Formula  Symmetry  Case  Method  Remark  Result  lab value
YbOBr  P4/nmm  -  vdW-DF2  -  atomic volume 21.5 Å3/atom  volume 19.84 Å³/atom (diffraction)
Al$_{2}$In$_{6}$As$_{7}$Sb  P3m1  Ge$_\text{As}$ defect (site 4 of 7), 3.57% Ge-doped  r2SCAN  -  cell parameter a 4.259 Å; length of lattice vector c 28.27 Å; average bond length at the dopant site (4 nearest neighbors) 2.582 Å; relative change in mean atomic volume -0.296 %  -
AlIn$_{2}$BSb$_{4}$  P1  neutral V$_\text{In}$ defect (site 1 of 2), relative to the pure elements, supercell of 32 atoms  HSE06  doubtful: it includes the strain energy of another functional's geometry  E$_{f}$ 1.86 eV  -
Ni$_{5}$GeS$_{2}$  I4/mmm  two-dimensional crystal, 2 monolayers  r2SCAN+rVV10  -  energy of cleavage 0.50 J/m2  -
TiHf$_{5}$C$_{2}$N$_{4}$  P$\bar{3}$m1  -  HISS  -  average DOS within approximately ±0.4 eV of the Fermi level 0.199 states/eV per atom  -
Co$_{3}$Fe  I4/mmm  -  r2SCAN  -  min. optical phonon freq. at Γ (imag. as negative) 150.4 cm^-1  -
CrRbI$_{3}$  C2/m  (100) surface, 20.4 Å thick  PBEsol  -  work function φ 3.59 eV  -
SnTaHfS$_{6}$  P3m1  I$_\text{S}$ defect (site 3 of 6), 1 in every 24 substituted  optB88-vdW  -  average DOS within approximately ±0.4 eV of the Fermi level 0.332 states/eV per atom  -
NbPo$_{2}$H  R3m  two-dimensional crystal, 2 monolayers  r2SCAN+D3(BJ)  -  energy of cleavage 0.48 J/m2  -
CuScSrTe$_{3}$  Cmcm  (110) surface, 12.1 Å thick  r2SCAN  -  conduction band minimum below the vacuum level 3.67 eV  -
Zn$_{2}$Cu$_{3}$Mg  P6$_{3}$/mmc  (10$\bar{1}$0) surface, 10.8 Å thick  r2SCAN  -  work function φ 4.27 eV  -
AlFeLa$_{2}$O$_{6}$  I4/m  -  PBEsol  not the ground state  harmonic mean of the directional hole effective masses 1.514 mₑ; largest local spin magnetic moment μ$_{spin}$ 3.872 μ_B  -